Computed values

Task: estimate the HSE06 result for rhombohedral ordered In0.75Al0.25P (R-3m, rhombohedral) (+3% [0001] uniaxial strain, lateral dimensions fixed).
Answer: calculated band gap 0.00 eV
In the lab, In0.75Al0.25P (alloy, P63mc) shows a band gap of 2.05 eV (nanostructure, 300 K, cathodoluminescence).

Task: estimate the SG4 result for tetragonal Pb3Sc2O6 (I4/mmm, tetragonal) (remark: doubtful).
Answer: mean electronic relative permittivity 7.507 and long-wavelength refractive index (mean over directions) 2.740

Q: What does HSE06 give for rhombohedral Hf2GaC (R3m, rhombohedral) (P = 4 GPa)?
A: The volume is 15.9 Å³ per atom.

Task: estimate the PET-MAD-S 1.6 (machine-learned potential) result for hexagonal Y3CuAg2Al3 (P-62m, hexagonal).
Answer: volume 20.7 Å³ per atom

Task: estimate the PET-OMat-S (machine-learned potential) result for hexagonal Rh3Ni (P6_3/mmc, hexagonal).
Answer: shear modulus (Hill average) 86.07 GPa, Young's modulus (Hill average) 229.0 GPa, elastic constant C11 363.3 GPa, elastic constant C12 153.0 GPa, elastic constant C13 151.7 GPa and elastic constant C33 382.1 GPa

Q: What does vdW-DF2 give for monoclinic C20H12As4S4 (C2/c, monoclinic)?
A: The volume is 14.7 Å³ per atom.

Q: What does PET-OMAD-S (machine-learned potential) give for cubic ZnRhTe (F-43m, cubic) (biaxially strained by -2.4% in the (110) plane)?
A: The energy relative to the unstrained cell is 7.058 meV/atom and the mean in-plane stress, positive in tension is -2.806 GPa.

Q: What does HSE06+D3 give for CH5NSe2 (Pc) (at 4 GPa)?
A: The lattice constant a is 3.888 Å, the lattice constant b is 5.348 Å, the lattice constant c is 10.30 Å, the density is 2.931 g/cm³, the mean distance to the nearest neighbour is 1.216 Å and the mean distance from the Se site to its first shell of neighbours is 1.804 Å.

Task: estimate the MACE-MPA-0 (machine-learned potential) result for orthorhombic NbIr2Ru (Cmcm, orthorhombic).
Answer: lowest optical phonon at the zone centre (negative if imaginary) 92.01 cm⁻¹

Task: estimate the AM05 result for rhombohedral Au2AgSn4 (R-3m, rhombohedral) (P = 3 GPa).
Answer: calculated band gap 0.00 eV

Task: estimate the vdW-DF3-opt1 result for CaAg2GeS4 (I-42m) (-0.5% uniaxial strain along [001]).
Answer: density of states within about 0.2 eV of the Fermi level 0.016 states/eV per atom

Q: What does PBEsol give for tetragonal Ti2RuNi2Al5 (P4/mmm, tetragonal)?
A: The bulk modulus is 146 GPa.

Task: estimate the HSEsol result for rhombohedral CAl4I6O (R3m, rhombohedral).
Answer: calculated band gap 2.28 eV

Q: What does HSE06+BSE give for tetragonal potassium hexafluorogallate (I4/m, tetragonal)?
A: The binding energy of the lowest direct exciton is 2.103 eV, the energy of the lowest bright exciton is 6.659 eV and the refractive index at 589 nm with excitons is 1.468.

Task: estimate the r²SCAN result for Hf2FePdP2 (P-4m2).
Answer: elastic Debye temperature 340.1 K

Task: estimate the HSEsol result for trigonal ordered Si0.25Ge0.75 (P3m1, trigonal).
Answer: calculated smallest direct gap 0.777 eV